Calculated properties

SevenNet-0 (machine-learned potential) predicts that intermetallic Sc$_6$IrRh$_3$Cu$_2$ (space group Cm) has an incompressibility of 125 GPa. PBEsol predicts that CdInSbS (11-20) (space group R3m) (11.0 Å thick film) has an electron affinity χ of 4.11 eV. HISS gives pucherite (BiVO$_4$) a calculated E$_g$^dir of 4.449 eV. WC gives the (001) surface of indium bismuth telluride In$_2$BiTe (space group Cmcm) (6.1 Å thick film) a work function φ of 4.44 eV. MVS gives a neutral Al vacancy (13-fold site) in RuGa2Al6 (space group P31m) (27-atom cell) a DOS within ~0.4 eV of E$_F$ of 0.256 states/eV per atom. EAM (force field) predicts that Co2Ni3Al3 (space group Amm2) (remark: doubtful: it relaxed to a cell whose proportions differ from the given one's by over 8%) has an incompressibility of 176 GPa. r²SCAN predicts that the point defect Au$_\text{Ge}$ in ilmenite-type MgGeO$_3$ (1 of 14 replaced) has a total magnetic moment per cell of 1 Bohr magnetons and a maximum spin magnetic moment on a single atom of 0.380 Bohr magnetons. PET-OMat-S (machine-learned potential) predicts that a neutral Al vacancy (next to 6 Al and 6 Cr) in TiCrAlC (space group P-6m2) (32-atom cell, from the pure elements) has a formation energy E$_f$ of 2.54 eV. PBEsol gives the neutral point defect V$_\text{Al}$ (9-fold site) in iron aluminum silicide FeAl$_3$Si$_2$ (space group I4cm) (24-atom supercell, referenced to the pure elements) a formation energy E$_f$ of 1.39 eV. rVV10 predicts that the (001) surface of titanium zinc nitride Ti$_2$ZnN (space group Cmcm) (4.1 Å thick film) (remark: doubtful: it includes the strain energy of another functional's geometry) has a surface energy of 1.74 J/m². TM predicts that the point defect As$_\text{O}$ (site 2 of 3) in calcium magnesium oxide Ca$_3$MgO$_4$ (space group Pmmm) (1 of 16 replaced) has a calculated widest band gap in the vicinity of the Fermi level of 1.968 eV and a calculated energy gap between occupied and unoccupied states of 0.238 eV. HSE03+SOC predicts that ordered Cd$_{0.8}$Zn$_{0.2}$S$_{0.8}$Se$_{0.2}$ (010) (space group Imm2) (6.1 Å thick film) has an IP of 6.05 eV. LDA predicts that ZrRhAs (space group F-43m) has an electron effective mass m* of 1.26 mₑ. PET-OMAD-S (machine-learned potential) gives intermetallic Sc$_2$HfIr$_2$ (11-20) (space group P-3m1) (4.5 Å thick film) a surface energy of 1.63 J/m². HSE06 gives intermetallic LaIn$_3$Bi$_2$ (001) (space group C2/c) (18.4 Å thick film) a work function φ of 3.91 eV. rMS-RPBEl gives RuSi$_7$Ge$_8$ (space group P-4m2) (widely separated impurity pair) (remark: doubtful: it includes the strain energy of another functional's geometry) a pairwise interaction energy ΔE$_{int}$ (positive = repulsive) of 0.112 eV. PET-OMat-S (machine-learned potential) gives the neutral point defect V$_\text{Ag}$ (14-fold site) in palladium silver telluride Pd$_4$Ag$_3$Te (space group I4/mmm) (32-atom supercell, referenced to the pure elements) a formation energy E$_f$ of 0.99 eV. r2SCAN+SOC gives Cu$_3$AgZn$_2$Sn$_2$S$_8$ (space group P1) a volume of 20.7 Å³ per atom. r²SCAN predicts that a (110) slab of intermetallic ZrAg$_4$ (thickness ≈ 14 Å, indexed as {210} in the underlying cubic cell, Zn substituted for the outermost Ag) has a DOS within ~0.2 eV of E$_F$ of 0.306 states/eV per atom. SevenNet-l3i5 (machine-learned potential) predicts that SrCaMgPSb (space group Cmc2$_1$) has a Hill shear modulus of 21.33 GPa, a Young's modulus (Voigt–Reuss–Hill average) of 54.74 GPa, a VRH Poisson's ratio of 0.283, a longitudinal wave velocity of the polycrystalline aggregate of 4.471 km s⁻¹, a v$_t$ (polycrystal) of 2.461 km s⁻¹ and a Debye temperature Θ$_D$ from the average sound velocity of 266.6 K. r²SCAN predicts that the point defect Sn$_\text{Ga}$ in ordered In$_{0.75}$Ga$_{0.25}$As (space group P3m1) (1 of 4 replaced) (remark: doubtful) has a total magnetic moment per cell of 0.444 Bohr magnetons and a maximum spin magnetic moment on a single atom of 0.069 Bohr magnetons. optPBE-vdW predicts that the neutral point defect V$_\text{O}$ (site 1 of 5) in lutetium scandium hafnium oxide LuScHfO$_5$ (space group Cmc2$_1$) (32-atom supercell, referenced to the pure elements) (remark: doubtful: it includes the strain energy of another functional's geometry) has a formation energy E$_f$ of 6.85 eV. r²SCAN gives the neutral point defect V$_\text{Ta}$ (site 2 of 3) in ordered Ta$_{0.4375}$Nb$_{0.5625}$ (space group Pm-3m) (32-site supercell) an average outward movement of the atoms coordinating the defect site of -0.165 Å and a maximum host-atom displacement of 0.167 Å. r2SCAN+D3(BJ)-ATM gives the point defect Sb$_\text{Si}$ (site 4 of 7) in Si$_7$C$_3$ (space group Cm) (1 of 21 replaced) a DOS within ~0.4 eV of E$_F$ of 0.115 states/eV per atom. HISS predicts that the (100) surface of Fe7Si (space group I4/mmm) (9.8 Å film) (remark: doubtful: the cells may be in different spin or electronic states, so their differences needn't come from the stated change) has a work function φ of 4.54 eV. r2SCAN+D3(BJ)-ATM predicts that intermetallic CaMg$_3$Cu$_3$ (0001) (space group P6$_3$/m) (10.6 Å thick film) has a surface energy of 1.05 J/m². r²SCAN gives intermetallic V$_2$Pd$_3$ (100) (space group Cmcm) (13.5 Å thick film) a DOS within ~0.2 eV of E$_F$ of 0.853 states/eV per atom, a DOS spin polarization near E$_F$ of 31.08 % and a maximum spin magnetic moment on a single atom of 1.765 Bohr magnetons. HSE06+D3 gives a 2D sheet of HfTeSe$_4$ (space group C2/m) (2 ML) (remark: doubtful: the k-points may have missed a band edge, or a crossing of bands) a calculated E$_g$ of 1.38 eV. LDA gives Ti2PdSiGe (space group Pmc21) a volume of 14.7 Å³ per atom. PET-MAD-S 1.6 (machine-learned potential) gives the neutral point defect Ge$_\text{i}$ in zirconium tantalum germanide Zr$_5$TaGe$_4$ (space group P4/m) (30-atom supercell, referenced to the pure elements) a formation energy E$_f$ of 0.41 eV. mBEEF gives the point defect As$_\text{Ge}$ in iron aluminum germanide FeAlGe (space group I4mm) (1 of 9 replaced) (remark: doubtful: it includes the strain energy of another functional's geometry) a substitution energy E$_{sub}$ of 0.41 eV. HSE06 gives gamma-Si$_3$N$_4$ (space group Fd-3m) an enthalpy of formation of -1.05 eV per atom. Measurements on it find a formation enthalpy of -776 kJ/mol (powder, oxide melt drop solution calorimetry).